Computed values

Q: What does DFT-PBEsol give for CoCu₃ (space group Cmmm, #65)?
A: The volume is 11.1 Å³/atom.

Q: What does r2SCAN+D3(BJ) give for alpha-BeCl2 (space group Ibam) (+2% biaxial strain in the (100) plane)?
A: The volume is 22.4 Å³/atom.
In experiments on unstrained BeCl2 (Ibam), the volume is 22.58 Å³/atom (diffraction).